DFT (LDA) run on cubic Al₄PAs₃ in P4̄3m finished: hole effective mass (harmonic mean over directions) = 0.250 m0
DFT-PBEsol run on Ta2O5 in Pmmn, +3% uniaxial strain along [001] finished: longest Ta bond length in the first coordination shell = 2.181 Å, mean ε_trans = -0.568 %
GW (G0W0@PBE) run on tetragonal Al₂GaScN₄ in P4̄2m finished: calculated E_gap = 4.2 eV
PET-OMat-S (machine-learned potential) run on rhombohedral TaNbCSi in R3m, under 5 GPa finished: atomic volume = 14 A^3/atom
DFT-PBEsol run on Ga2PAs in P3m1, +1.5% biaxial strain in the (0001) plane finished: hole effective mass (harmonic mean over directions) = 0.131 m0, E(ε) − E(0) = 4.898 meV/atom, mean in-plane stress (negative in compression) = 2.517 GPa
SevenNet-l3i5 (machine-learned potential) run on hexagonal MgAu₄Ge in P6̄m2 finished: wavenumber of the lowest-lying optical phonon at the Brillouin zone centre (negative if imaginary) = 17.73 cm-1
DFT (LDA) run on hexagonal CuAl in P6̄m2, -1% [11̄00] uniaxial strain finished: electronic density of states near the Fermi level (within about 0.2 eV) = 0.223 states/eV per atom, average Fermi velocity = 8.180 10⁵ m/s, E(ε) − E(0) = 0.594 meV/atom, uniaxial tensile stress (negative in compression) = -1.553 GPa
DFT-r2SCAN run on tetragonal V₂LaCsO₇ in P4/mmm finished: max. atomic spin moment ms = 0.000 μB
DFT-r2SCAN run on trigonal TiZrSi₂O₈ in P3 finished: lattice constant a = 5.291 Å, lattice constant c = 9.586 Å, theoretical density = 2.309 g/cm^3, average nearest-neighbor distance = 1.706 Å
r2SCAN+rVV10 run on monoclinic VNb₅N₃ in Cm finished: electronic density of states near the Fermi level (within about 0.2 eV) = 0.421 states/eV per atom
PBE+U run on trigonal V₃MnCu₂O₈ in P31c finished: lattice constant a = 5.983 Å, lattice constant c = 10.04 Å
DFT-PBE run on ReMoS₄, isolated sheet finished: work function = 4.5 eV
EAM (force field) run on Co3Pd in P-6m2 (remark: without LO-TO splitting) finished: top zone-centre optical mode = 301 cm-1
PBE+U run on vanadium(III) bromide, isolated sheet, +0.5% equibiaxial in-plane strain finished: total magnetic moment per atom = 0.5 μB per atom
SevenNet-0 (machine-learned potential) run on langasite-type Ba₃Ga₃Si₂TaO₁₄ finished: atomic volume = 15 A^3/atom [measured: volume 14.17 Å³/atom (298 K, diffraction)]
WC run on hexagonal Fe₃Ge finished: electronic density of states near the Fermi level (within about 0.2 eV) = 0.703 states/eV per atom, degree of spin polarisation around EF = -24.76 %, max. atomic spin moment ms = 2.098 μB [measured: ordered moment 2 μB (hexagonal kagome, Mn3Sn type, for Fe)]
PBEsol+D3 run on tetragonal magnesium chloride in P4₂/mnm, biaxially strained by +2% in the (001) plane finished: atomic volume = 22 A^3/atom [measured: unstrained MgCl2 (P-3m1): volume 22.68 Å³/atom (diffraction)]
r2SCAN+SOC run on Au2AgSn3 in P-3m1 (remark: doubtful: it includes the strain energy of another functional's geometry) finished: formation energy from the elements = -0.1 eV atom⁻¹
r2SCAN+D3(BJ) run on monoclinic Ta₂ZrHfSe₈ in P2/m, biaxially strained by +4.5% in the (001) plane finished: longest Zr bond length in the first coordination shell = 2.726 Å, lattice strain Δd/d0 of the (001) planes = -2.132 %
DFT-PBEsol run on rhombohedral SnPb₆S₇ in R3̄ finished: lattice constant a = 11.01 Å, lattice constant c = 10.17 Å, theoretical density = 7.407 g/cm^3, average nearest-neighbor distance = 2.916 Å, smallest first-neighbour distance of sulfur = 2.893 Å, longest S bond length in the first coordination shell = 2.975 Å
GW (G0W0@PBEsol) run on trigonal Mg₄Se₃Te in P3m1 finished: calculated E_gap = 2.9 eV
DFT-PBEsol run on trigonal Ge₇Sn in P3m1 finished: theoretical density = 5.353 g/cm^3, average nearest-neighbor distance = 2.481 Å, lattice constant a = 4.089 Å, lattice constant c = 13.44 Å, ⟨d⟩ from the Sn site to its 4 NNs = 2.588 Å
HSE06@PBE run on monoclinic SnHfZn₄O₈ in P2/m finished: calculated E_gap = 3.2 eV
DFT-r2SCAN run on WSn2S2Se4 in P3m1 finished: calculated E_gap = 0.0 eV